K2H2P2O6·2H2O (P21/c): calculated and measured properties

Volume
- measured: 11.71 Å³/atom (100 K, diffraction)
- calculated, DFT (r2SCAN): 11.7 Å³/atom